formula & space group & case & theory & remark & result & measured \\
\hline
HfMnPb & P-62c & - & GGA-PBE & - & a 7.585 Å; c 7.075 Å & - \\
HfGe2SiO8 & Cmmm & +3.6% uniaxial strain along [010] & GGA-PBEsol & doubtful & directional harmonic mean hole mass ⟨1/mh*⟩⁻¹ 1.849 m₀; strain-induced change in total energy 16.35 meV/atom & - \\
Tl & P6_3/mmc, No. 194 & +0.5% biaxial strain in the (0001) plane & GGA-PBEsol & - & density of states within about 0.2 eV of the Fermi energy 0.414 states/eV per atom; average vF 11.42 10⁵ m/s; strain-induced change in total energy 0.238 meV/atom; average in-plane stress (σxx + σyy)/2 (tensile > 0) 0.296 GPa & - \\
BaTaO3 & Pm-3m & -1% biaxial strain in the (111) plane & rev-vdW-DF2 & - & density of states within about 0.2 eV of the Fermi energy 0.230 states/eV per atom; strain-induced change in total energy 2.748 meV/atom; average in-plane stress (σxx + σyy)/2 (tensile > 0) -3.239 GPa & - \\
Pb3SeTe2 & P-6m2, No. 187 & - & GGA-PBEsol & - & isotropic shear modulus μ (Hill approximation) 20.57 GPa; E_VRH 53.72 GPa; elastic tensor component C11 61.62 GPa; elastic tensor component C12 34.17 GPa; elastic tensor component C13 36.24 GPa & - \\
HfZrO4 & P2_1/c, No. 14 & - & GGA-PBEsol & - & a 5.816 Å; lattice constant b 4.838 Å; c 5.815 Å; density 7.337 g/cm^3; average nearest-neighbor distance 2.085 Å; lattice parameter β (conventional cell) 112.6 ° & - \\
HgMnTe2 & Cm, No. 8 & - & GGA-PBEsol & - & me* 0.08 m₀ & - \\
CoV2Se4 & C2/m & +1% uniaxial strain along [100] & PET-OMAD-S (machine-learned potential) & - & volume per atom 16.1 A^3/atom & - \\
pyrite-type TiO2 & Pa-3, No. 205 & at 8 GPa & PET-OMAD-S (machine-learned potential) & - & volume per atom 9.2 A^3/atom & TiO2 (P42/mnm) at ambient pressure: volume = 10.39 Å³/atom (diffraction) \\
WMo3S3Te5 & Pm, No. 6 & - & GW (G0W0 from PBE) & - & theoretical minimum direct band gap 1.324 eV & - \\
D023 ZrAl3 & - & +2% biaxial strain in the (001) plane & GGA-PBEsol & - & a 4.064 Å; c 17.03 Å; density 4.066 g/cm^3; average nearest-neighbor distance 2.868 Å; minimum distance from Al to its nearest neighbors 2.860 Å; maximum first-shell Al–neighbour separation r_max 3.027 Å & unstrained ZrAl3 (tetragonal, I4/mmm): a = 4.014, c = 17.32 Å, density = 4.1 g/cm³ \\
ZrSSe & - & two-dimensional structure, on the lattice of SnSSe & HSE06@PBE & doubtful & CBM depth below vacuum 4.58 eV & - \\
CrTaO4 & Cmmm, No. 65 & -1% biaxial strain in the (001) plane & GGA-PBE & - & maximum first-shell Ta–neighbour separation r_max 2.012 Å; εzz (z normal to the (001) plane) 0.637 % & - \\
SnGe2Se3 & Cm, No. 8 & +3% shear strain between [001] and [010] & HSEsol & - & theoretical band gap 0.28 eV & - \\
ZrNF & F-43m & -0.5% uniaxial strain along [001] & GGA-PBEsol & - & theoretical minimum direct band gap 3.693 eV & - \\
PtPdTe4 & C2/m, No. 12 & +1.6% biaxial strain in the (001) plane & optB88-vdW & - & density of states within about 0.2 eV of the Fermi energy 0.456 states/eV per atom & - \\
GeSi2 & P-3m1 & - & GW (G0W0 from PBE) & - & theoretical band gap 0.83 eV & - \\
SnCuO2 & Cm & - & rVV10 & - & Fermi-level density of states 0.268 states/eV per atom & - \\
Ta2NbSbO10 & Pmm2, No. 25 & - & GGA-PBE & doubtful: it includes the strain energy of another functional's geometry & ΔHf -2.26 eV/atom & - \\
AlB5N3P3 & C2 & - & PBE+D3(BJ) & - & theoretical minimum direct band gap 1.823 eV & - \\
YSc3In3N7 & R3m, No. 160 & - & SCAN & doubtful: it includes the strain energy of another functional's geometry & ΔHf -1.18 eV/atom & - \\
Cu5Co3 & P-6m2, No. 187 & - & GGA-PBE & - & density of states within about 0.2 eV of the Fermi energy 1.129 states/eV per atom; spin polarization P close to the Fermi level -72.03 %; maximum local spin moment 1.655 Bohr magnetons & - \\
La2Au3Sb & Pmm2, No. 25 & +1% biaxial strain in the (001) plane & GGA-PBE & - & density of states within about 0.2 eV of the Fermi energy 0.540 states/eV per atom; strain-induced change in total energy 1.512 meV/atom; average in-plane stress (σxx + σyy)/2 (tensile > 0) 0.967 GPa & - \\
half-Heusler LiMgBi & - & - & GGA-PBEsol & - & a 6.756 Å; density 5.175 g/cm^3; average nearest-neighbor distance 2.925 Å & a = 6.73 Å (MgAgAs type) \\